r²SCAN gives ordered CdSe0.25Te0.75 (Cm) a computed VBM–CBM gap of 0.92 eV. RPBE gives alpha-BiFeO3 (remark: not the ground state) an electronic density of states near the Fermi level (within about 0.2 eV) of 0.585 states/eV per atom, a near-E_F spin polarization of -58.92 % and a largest local magnetic moment (spin contribution) of 3.343 μB. Experimentally, it has an ordered moment of 3.9 μB (for Fe, give or take 0.2, including the spin that spreads onto neighbouring oxygen, at 5 K, by inelastic neutron scattering, on a single crystal). MACE-MPA-0+D3(BJ) (machine-learned potential) predicts that Be3Cd2Zn2Te7 (R3m) has an E_form of -0.27 eV atom⁻¹. r²SCAN gives Li2BiNbO6 (R-3) an effective mass of electrons of 0.66 m_0. GFN1-xTB (tight binding) gives ordered Sn0.125Si0.875C (P3m1) (-2.4% biaxial strain in the (0001) plane) a volume per atom of 11.1 Å^3/atom. MACE-MPA-0 (machine-learned potential) predicts that TiNb2CN2 (I4mm) has a C44 of 107.2 GPa, a ν_H of 0.289, a polycrystalline longitudinal elastic wave velocity v_l of 8.187 km/s, a transverse acoustic velocity v_T in polycrystalline form of 4.459 km/s and a Debye temperature from elastic constants of 673.1 K. PET-OMat-S+D3(BJ) (machine-learned potential) predicts that Ta2Mo2O11 (R-3m) (+0.75% uniaxial strain along [11-20]) has a volume per atom of 15.7 Å^3/atom. PBE+D3(BJ) gives NaCl-type BaTe a computed VBM–CBM gap of 1.49 eV. PBE gives Al3AsSb2 (P-4m2) an E_form of -0.24 eV atom⁻¹. GFN1-xTB (tight binding) gives SnSi3CGe3 (Pmm2) (-3.6% biaxial strain in the (001) plane) an electronic density of states near the Fermi level (within about 0.2 eV) of 0.150 states/eV per atom, a strain energy E_s of 23.44 meV atom⁻¹ and a direction-averaged in-plane stress σ_ip (positive for tension) of -5.251 GPa. PBE predicts that ordered AlP0.5As0.5 (P3m1) has a computed VBM–CBM gap of 1.69 eV. LDA predicts that Si2GeC (P-4m2) (-0.8% uniaxial strain along [110]) has an electronic density of states near the Fermi level (within about 0.2 eV) of 0.218 states/eV per atom, an average electron speed at the Fermi level of 5.288 10⁵ m/s, a strain energy E_s of 0.456 meV atom⁻¹ and a tension-positive uniaxial stress of -1.183 GPa. MACE-MPA-0 (machine-learned potential) predicts that HfWO4 (Pc) (+1% biaxial strain in the (001) plane, other dimensions held) has a strain energy E_s of 3.090 meV atom⁻¹ and a direction-averaged in-plane stress σ_ip (positive for tension) of 4.204 GPa. r²SCAN gives CoPd3Ni2Si3 (I-4m2) a volume per atom of 14.2 Å^3/atom. PET-OMat-S (machine-learned potential) gives K2YCuI6 (Fm-3m) an E_form of -1.21 eV atom⁻¹. PBE gives ReMoO6 (P4/mmm) an electronic density of states near the Fermi level (within about 0.2 eV) of 0.162 states/eV per atom. PBE gives pyrite-type IrTe2 (+3% uniaxial strain along [111], other dimensions held) an electronic density of states near the Fermi level (within about 0.4 eV) of 0.681 states/eV per atom, a strain energy E_s of 10.64 meV atom⁻¹ and a tension-positive uniaxial stress of 4.730 GPa. PET-MAD-S 1.6 (machine-learned potential) predicts that ScVSiGe (Pmc21) (-0.8% biaxial strain in the (100) plane) has a volume per atom of 15.7 Å^3/atom. r²SCAN predicts that ZrSi3O8 (P3m1) (remark: doubtful) has an E_form of -3.08 eV atom⁻¹. PBEsol predicts that GeSi7 (P-4m2) has a G_Hill of 59.96 GPa, an E_VRH of 147.4 GPa, a C11 of 178.3 GPa, a C12 of 33.99 GPa and a C13 of 60.24 GPa. PBEsol gives AlBN2 (P-4m2) (-2% biaxial strain in the (100) plane) an effective mass of electrons of 0.42 m_0. SevenNet-0 (machine-learned potential) gives InGaSTe (Fmmm) a volume per atom of 28.2 Å^3/atom. r²SCAN gives a sheet of TaMoS2Se2 (+1% biaxial strain in its plane) a WF of 5.75 eV. HSE06@PBE gives a two-dimensional (2D) nanosheet of InS (-1.5% uniaxial strain in its plane, at right angles to a shortest lattice vector) a computed VBM–CBM gap of 2.50 eV.